Simulation summary

CsHS (P21/m)
functional: TPSS
cell volume per atom: 32.7 Å3/atom

WRu3Ge4 (R3)
functional: SevenNet-l3i5 (machine-learned potential)
cell volume per atom: 15.0 Å3/atom

CsSnCl3 (Pnma)
functional: PET-OMAD-S+D3(BJ) (machine-learned potential)
cell volume per atom: 29.0 Å3/atom
measured: CsSnCl3 (Pm-3m): volume = 33.35 Å³/atom (diffraction)

InGa2P2As (I-4m2)
functional: optB88-vdW
cell volume per atom: 23.5 Å3/atom

L12 Ni3Co, biaxially strained by +0.8% in the (001) plane
functional: SOGGA
cell volume per atom: 10.4 Å3/atom

Hf4PtCu (P4/mmm)
functional: TM
cell volume per atom: 18.6 Å3/atom

Ga3NAs2 (I-4m2)
functional: PBEsol
cell volume per atom: 18.3 Å3/atom

Zr3P4 (I-43d)
functional: HISS
cell volume per atom: 17.2 Å3/atom

ScCuS2 (P-421m)
functional: HSE06
cell volume per atom: 17.8 Å3/atom
measured: ScCuS2 (P3m1): volume = 18.40 Å³/atom (diffraction)

Ti3Ni (P4/mmm)
functional: MACE-MPA-0 (machine-learned potential)
cell volume per atom: 15.3 Å3/atom

PdPt7In4 (P-1)
functional: r2SCAN
cell volume per atom: 16.7 Å3/atom

Ge2Nb4GaSiSb4 (I-42m)
functional: revTPSS
cell volume per atom: 18.5 Å3/atom

Ba2ScO3 (Immm), uniaxially strained by +1.5% along [001]
functional: r²SCAN-L
cell volume per atom: 18.5 Å3/atom

La3RhAl3Ge2 (P-62m)
functional: r2SCAN
cell volume per atom: 22.6 Å3/atom

ScAsSSe3 (P1)
functional: PBEsol
cell volume per atom: 24.9 Å3/atom

SrHfCoAs2 (I-4m2)
functional: PBEsol
cell volume per atom: 20.6 Å3/atom

Rh2Sb (Fm-3m)
functional: r²SCAN+D3(BJ)-ATM
cell volume per atom: 17.8 Å3/atom
measured: Rh2Sb (Pnma): volume = 15.89 Å³/atom (diffraction)

K2H2Se (C2/c)
functional: r²SCAN+SOC
cell volume per atom: 22.8 Å3/atom

Ga4SbAs3 (P-43m)
functional: PBEsol
cell volume per atom: 24.1 Å3/atom

LiFeSn2O6 (R3)
functional: HSE06
remark: not the ground state
cell volume per atom: 11.1 Å3/atom

SrPdZnGa (Cm)
functional: PET-MAD-S 1.6 (machine-learned potential)
cell volume per atom: 22.7 Å3/atom

Mo3Ni2 (C2/m)
functional: EAM (force field)
cell volume per atom: 14.3 Å3/atom

Ge2N2O (Imm2), +1.6% biaxial strain in the (001) plane
functional: PBEsol
cell volume per atom: 14.1 Å3/atom
measured: unstrained Ge2N2O (Cmc21): volume = 13.68 Å³/atom (diffraction)

NaPd2H (Fd-3m)
functional: optB88-vdW
cell volume per atom: 16.3 Å3/atom